monoclinic Au3 Ga4 Mg2 Sr2 Zn1 (space group Cm, no. 8)
functional: r2SCAN
remark: doubtful
density of states within about 0.4 eV of the Fermi level: 0.320 states/eV per atom

cubic B6 Ir21 Sn2 (space group Fm-3m, no. 225), P = 20 GPa
functional: revTPSS
density of states within about 0.4 eV of the Fermi level: 0.611 states/eV per atom

hexagonal Ce1 Fe2 Ga3 (space group P6/mmm, no. 191)
functional: PBEsol
remark: doubtful
density of states within about 0.4 eV of the Fermi level: 1.524 states/eV per atom
largest spin moment on one atom: 1.800 μB

rhombohedral Al4 Bi3 In3 P4 (space group R3m, no. 160)
functional: PBEsol
density of states within about 0.4 eV of the Fermi level: 0.345 states/eV per atom

trigonal Nb1 S7 Te1 W3 (space group P3m1, no. 156)
functional: r2SCAN
density of states within about 0.4 eV of the Fermi level: 0.210 states/eV per atom

orthorhombic Ca1 Cd1 Cu4 O6 (space group Pmm2, no. 25), +1% equibiaxial strain in (001)
functional: vdW-DF-cx
density of states within about 0.4 eV of the Fermi level: 0.298 states/eV per atom

trigonal In1 Sb4 Te7 (space group P-3m1, no. 164)
functional: optB88-vdW
density of states within about 0.4 eV of the Fermi level: 0.256 states/eV per atom

tetragonal O4 V2 Zn1 (space group I41/amd, no. 141), +3% (100) biaxial strain, out-of-plane dimension fixed
functional: r2SCAN
density of states within about 0.4 eV of the Fermi level: 0.430 states/eV per atom
largest spin moment on one atom: 1.778 μB
lab value: unstrained O4 V2 Zn1 (I41/amd): ordered moment = 0.65 μB (for V, 1.8 K, neutron powder diffraction)

U4B3C5 (space group Pmm2), +3.6% uniaxial strain along [100], other dimensions held
functional: PBEsol
density of states within about 0.4 eV of the Fermi level: 1.222 states/eV per atom
energy relative to the unstrained cell: 14.41 meV/atom
uniaxial stress, positive in tension: 10.60 GPa

hexagonal B6 Cr2 Sc1 (space group P6/mmm, no. 191)
functional: BLYP+SOC
density of states within about 0.4 eV of the Fermi level: 0.503 states/eV per atom
largest spin moment on one atom: 1.684 μB
largest orbital moment on one atom, in size: 0.038 μB

magnetite (ferroferric oxide), ε = +2% along [110], all other strain components zero
functional: MS-PBEl
density of states within about 0.4 eV of the Fermi level: 0.320 states/eV per atom
spin polarisation near the Fermi level: -85.55 %
largest spin moment on one atom: 3.789 μB
lab value: unstrained Fe3O4 (Fd-3m): ordered moment = 4 μB (powder, for Fe, 298 K, A (tetrahedral) site, room temperature uncertain)

orthorhombic Ca8 Cd1 Ga1 Zn6 (space group Cmmm, no. 65)
functional: r2SCAN
density of states within about 0.4 eV of the Fermi level: 0.601 states/eV per atom